Simulation summary

Within r2SCAN+rVV10, La2C2Cl (C2/c, monoclinic) is found to have a crystal density of 5.41 g cm⁻³, an energy relative to competing phases of -52 meV per atom, an atomisation energy per atom of 6.22 eV atom⁻¹ and a Fermi-level density of states of 0.26 per eV per atom.
CdP2O6 (I-4) (gap: HSE06, wavelength: 589, thickness: 500) was studied in r2SCAN with independent particles and HSE06's gap, at 589 nm, where its refractive index n at 589 nm (below the direct band gap) equals 1.58 and its refractive-index anisotropy Δn at 589 nm (when below the direct energy gap) equals 0.030.
Within r²SCAN, the Ru(0001) slab with an additional 1 Cu, 1 O and 1 H (config. 909087) is found to have a relative energy (starting structure = 0) of -2.08 eV.
Within PET-MAD (on structures that it relaxed, not DFT), the PtCdSi(101) surface (P4/nmm, tetragonal) is found to have a dissociative adsorption barrier of gas-phase H2 (MLIP, on MLIP-relaxed structures) of 0.58 eV.
In the lab, CdGa2Se4 (I-4) shows a volume of 25.28 Å³/atom (diffraction). defect chalcopyrite cadmium gallium selenide was studied in optB86b-vdW, where its average volume per atom equals 26 Å3/atom.
Within r²SCAN, CrMn3NiSb4 (Pm, monoclinic) is found to have a maximum local moment m_max of 3.99 μ_B, a net magnetization of 0.96 T, an absolute value of the spin polarization at E_F of 51 % and a ferromagnetic stabilization energy relative to the lowest competing magnetic order of 8 meV per magnetic atom.
NaErCdF6 (P3, trigonal) was studied in r²SCAN, where its average volume per atom equals 12 Å3/atom.
Within r2SCAN+rVV10, the ZnGa2Sn2S8(001) surface (P-4, tetragonal) is found to have an ionization potential of 6.3 eV.
Experiment gives Sr(NH2)2 (I41/amd) a volume of 11.58 Å³/atom (diffraction). Within r²SCAN, Sr(NH2)2 (I41/amd) is found to have an average volume per atom of 12 Å3/atom.
the CaLa3(100) surface (Pm-3m, cubic) was studied in GGA-PBE, where its specific surface energy equals 0.7 J/m².
the CuKrBr(101) surface (P4/nmm, tetragonal) was studied in r2SCAN+D4, where its specific surface energy equals 0.1 J/m².
VV (q = 0) in 3C-SiC with one back Sn and strain components (+1.5%, −2%, −0.5%) was studied in VASP (PBE), where its D_ZFS equals 1576 MHz and its E equals 109 MHz.
Within r2SCAN+rVV10, the (100) surface of LiBa2LuSi2 (Pccm) is found to have a specific surface energy of 0.4 J/m².
EuCo2P2 (I4/mmm) was studied in GGA-PBE, where its heat of formation equals -0.9 eV atom⁻¹.
the LiAc2Rh3(21-31) surface (R-3m, rhombohedral) was studied in r²SCAN, where its specific surface energy equals 1.0 J/m².
Within HSE06 defect energies with mass action, Sb-doped MoTe2 (10^20.1 cm⁻³) grown at 800 °C with an anion share of 0 is found to have a log₁₀(p/cm⁻³) of 18.85 and a supersaturation expressed as a chemical potential difference of 0.144 eV.
HfO2: polar orthorhombic HfO2 with 5 H added, in charge state +1, structure 42162a was studied in our DFT code (PBEsol), where its relative energy (starting structure = 0) equals 0.18 eV.
Within HSE, CsPb2F5 (I4/mmm, tetragonal) is found to have a computed minimum vertical gap between the valence and conduction bands of 4.82 eV.
The (110) surface of ScNi2Al (Fm-3m) (no spin) was studied in r²SCAN, where its specific surface energy equals 1.6 J/m².
the Ir/Si(110) contact with its 3-plane ZnS interlayer capped by P on the Ir side was studied in our DFT code (PBE), where its n-type Schottky barrier height equals 1.24 eV, its log₁₀ D(E_midgap) equals 12.67 per eV and cm² and its ideal work of separation equals 0.409 J/m².
YNi2Ge2 (I4/mmm, tetragonal) was studied in r²SCAN, where its average volume per atom equals 16 Å3/atom.
B4AsP3 (P-43m, cubic) was studied in r²SCAN, where its K_0 equals 162 GPa.
Os3Au/Os(0001) (ε = −1.5%, T = 62 °C, p = 10000 Pa) was studied in RPBE, where its lowest energy of exchange with the subsurface layer equals 2.37 eV, its activation energy of the reaction between O and H atoms equals 1.65 eV and its activation energy for OH + H equals 0.93 eV.
Ac2Th5Si12 (P6/mmm, hexagonal) was studied in r2SCAN+rVV10, where its crystal density equals 7.58 g cm⁻³, its atomisation energy per atom equals 5.71 eV atom⁻¹ and its Fermi-level density of states equals 0.63 per eV per atom.
Within r2SCAN+D4, copper(I) iodide (P4/nmm, tetragonal) is found to have a computed band gap of the free-standing monolayer of 2.64 eV.
ZnAlF5 (C2/c) was studied in r²SCAN, where its heat of formation equals -3.3 eV atom⁻¹.
Within a calculation of Ce³⁺'s light (PBEsol ΔSCF and a learned potential's force constants), CaBe2(PO4)2 (P2_1/c, monoclinic) is found to have a width per band of the emission doublet of trivalent cerium at room temperature of 177 meV.
the Zr2PdH2(101) surface (I4/mmm, tetragonal) was studied in GGA-PBE, where its specific surface energy equals 1.6 J/m².
Within vdW-DF-cx, BaGe2Cl6 (C2/m) is found to have an average volume per atom of 29 Å3/atom.
TiC on 1.8 nm HfO2 and 0.7 nm SiO2, cap plane with 1 Si, oxygen plane with 2 N, contact plane with 2 Hf and 2 Sc was studied in our DFT code (PBE), where its V_th equals -0.167 V, its metal gate EWF equals 4.04 eV and its ideal work of separation equals 8.03 J/m².
Within VASP (PBEsol), Be-doped BAs (10^19.67 cm⁻³) grown at 725 °C with an anion share of 0.6 (remark: an upper limit) is found to have a compensating charge density (log10 of the value in cm⁻³) of 12.
the +1.5% strained Pd3Sn/Rh(111) surface at 170 °C was studied in RPBE energies in a Boltzmann average over cells with 0 to 3 CO, where its CO surface coverage equals 0.079 ML.